Ca$_3$GeS (#62)
functional: r2SCAN meta-GGA
formation energy: -1.34 eV/atom

LiSbSe$_2$ (#166)
functional: PBE+D3
remark: without LO-TO splitting
highest zone-center phonon: 247 cm-1

ordered Sr$_3$Si$_{0.5}$Ge$_{0.5}$O (#51), ordered Pmma structure with 67% unlike-atom pairs
functional: AM05
remark: doubtful: it includes the strain energy of another functional's geometry
energy relative to the Imm2 order: -0.040 meV/atom

TiPtAl$_2$ (#225)
functional: r2SCAN meta-GGA
elastic constant C12: 120.0 GPa
elastic constant C44: 92.24 GPa
largest spin moment on one atom: 1.458 μB
Poisson's ratio (Hill average): 0.296
longitudinal speed of sound in a polycrystal: 5.510 km/s
transverse speed of sound in a polycrystal: 2.966 km/s

CsKH$_6$PbO$_6$ (#146)
functional: HSE06@PBE
theoretical band gap: 3.77 eV

Heusler Ru$_2$FeSn
functional: DFT-LDA
density of states within about 0.2 eV of the Fermi level: 0.834 states/eV per atom
mean Fermi velocity: 3.003 10⁵ m/s
spin polarisation near the Fermi level: 34.95 %
largest spin moment on one atom: 2.975 μB
observed: ordered moment = 3.16 μB (for Fe, 15 K, neutron powder diffraction)

TiW (Cmmm)
functional: DFT (PBE)
volume: 16.1 Å³/atom

ZnSnO$_2$ (#99), under 4 GPa
functional: rev-vdW-DF2
lattice constant a: 3.849 Å
lattice constant c: 4.061 Å
density: 5.965 g/cm³
mean distance to the nearest neighbour: 2.062 Å
shortest distance from Sn to its first shell of neighbours: 2.223 Å
longest distance from Sn to its first shell of neighbours: 2.223 Å